Computed values

With GGA-PBE, we obtain for alpha-AlLiO2 (under uniaxial strain of +0.8% in the [1-100] direction) a unit cell dimension a of 2.845 Å, a c of 14.35 Å, a crystal density of 3.281 g/cm^3, a mean distance to the closest neighbouring atom of 1.979 Å, a shortest Al–X distance (X in the first shell) of 1.931 Å and a longest center-to-vertex distance in the Al coordination polyhedron of 1.944 Å. In experiments on unstrained AlLiO2 (R-3m), a = 2.799, c = 14.18 Å. In experiments on unstrained AlLiO2 (α, R-3m), the density is 3.41 g/cm³.
With LDA, we obtain for GeCoSi in F-43m an E_form of -0.4 eV/atom.
With SCAN, we obtain for hexagonal MoP in #194 a near-Fermi-level density of states (DOS, window half-width ≈ 0.4 eV) of 0.409 states/eV per atom.
Calculations on monoclinic NbO5Ta in #11 (under uniaxial strain of -2.4% in the [010] direction) with GGA-PBE yield a hole effective mass (harmonic mean over directions) of 2.152 m_e, an energy relative to the unstrained structure of 8.724 meV per atom and an axial stress under uniaxial loading (tensile positive) of -7.408 GPa.
Calculations on tetragonal Al5CoNi4 in #123 (under uniaxial strain of -1% in the [100] direction) with EAM (force field) yield an energy relative to the unstrained structure of 0.381 meV per atom and an axial stress under uniaxial loading (tensile positive) of -1.089 GPa.
Calculations on monoclinic Ca2N3V in #15 (at 2 GPa) with GGA-PBEsol (remark: without LO-TO splitting) yield a highest Γ-point phonon frequency of 946 cm^-1.
Calculations on rock-salt RbCl in Fm-3m with PBE+D3(BJ) yield an average volume per atom of 36 Å³ per atom. Measurements on RbCl (Fm-3m) find a volume of 35.63 Å³/atom (diffraction).
With GLLB-SC, we obtain for orthorhombic Cd2SeTe2Zn in #44 (under biaxial strain of +3% in the (100) plane) an electron band mass of 0.07 m_e.
With PBE+D3(BJ), we obtain for CuGaSeTe in P-6m2 a lowest ω_opt(Γ) (< 0 if imaginary) of 21.48 cm^-1.
Calculations on MgZnO2 in R-3m (+2.25% biaxial strain in the (0001) plane) with rigid-ion Morse (force field) yield an energy relative to the unstrained structure of 10.22 meV per atom and an average in-plane normal stress (+ tensile, − compressive) of 7.545 GPa.
Calculations on L12 Fe3Ge with r²SCAN yield a total magnetic moment per atom of 2.0 μ_B/atom. When it is measured, the saturation moment per atom is 1.65 μB (cubic).
With r²SCAN, we obtain for Fe11Ni in P-6m2 (on the lattice of Ru11Ni) a near-Fermi-level density of states (DOS, window half-width ≈ 0.4 eV) of 1.178 states/eV per atom, a spin polarization around the Fermi energy of -75.22 % and a maximum atom-resolved spin moment of 3.123 μB.
Calculations on monoclinic GeO4Si in #9 (under biaxial strain of -0.8% in the (001) plane) with GGA-PBE (remark: doubtful) yield a hole effective mass (harmonic mean over directions) of 3.520 m_e.
Calculations on orthorhombic Mo2NbReS8 in #44 with PBE+D3(BJ) yield an E_form of -1.0 eV/atom.
Calculations on InGaTe2 in P-6m2 with PBE+D3(BJ) yield a crystal density of 5.617 g/cm^3, a mean distance to the closest neighbouring atom of 2.694 Å, a unit cell dimension a of 4.198 Å, a c of 17.03 Å and an average of the 3 shortest interatomic distances from the Te site of 2.774 Å.
With LDA, we obtain for orthorhombic Cd2MnO4 in #69 (at 5 GPa) a theoretical band gap Eg of 0.0 eV.
Calculations on orthorhombic AlCaLiSb2 in #47 with GGA-PBE yield an average volume per atom of 34 Å³ per atom.
Calculations on LiSr2CoN2 in P42/mnm (spins ferromagnetic) with LDA yield a total magnetic moment per atom of 0.3 μ_B/atom.
Calculations on cubic BaBiNaO6Zr in #216 with PET-OMat-S (machine-learned potential) yield an average volume per atom of 15 Å³ per atom.
Calculations on cubic AlCuNiRh in #216 with GGA-PBE (remark: doubtful) yield a near-Fermi-level density of states (DOS, window half-width ≈ 0.2 eV) of 0.719 states/eV per atom.
With PET-OMAD-S (machine-learned potential), we obtain for orthorhombic MoO9W2 in #65 an average volume per atom of 15 Å³ per atom.
With PET-MAD-S 1.6+D3(BJ) (machine-learned potential), we obtain for rhombohedral InN4ScY2 in #160 (under biaxial strain of +1.2% in the (11-20) plane) an energy relative to the unstrained structure of 4.407 meV per atom and an average in-plane normal stress (+ tensile, − compressive) of 4.352 GPa.
With GGA-PBEsol, we obtain for monoclinic O2SSeSr2 in #8 (remark: doubtful: the cells may differ in a second way, such as a distortion that only some of them made, so their differences needn't come from the stated change) a crystal density of 4.166 g/cm^3 and a mean distance to the closest neighbouring atom of 2.011 Å.
Calculations on Li2TaNbO6 in C2 (+2% biaxial strain in the (100) plane) with GGA-PBEsol (remark: doubtful) yield a hole effective mass (harmonic mean over directions) of 1.520 m_e.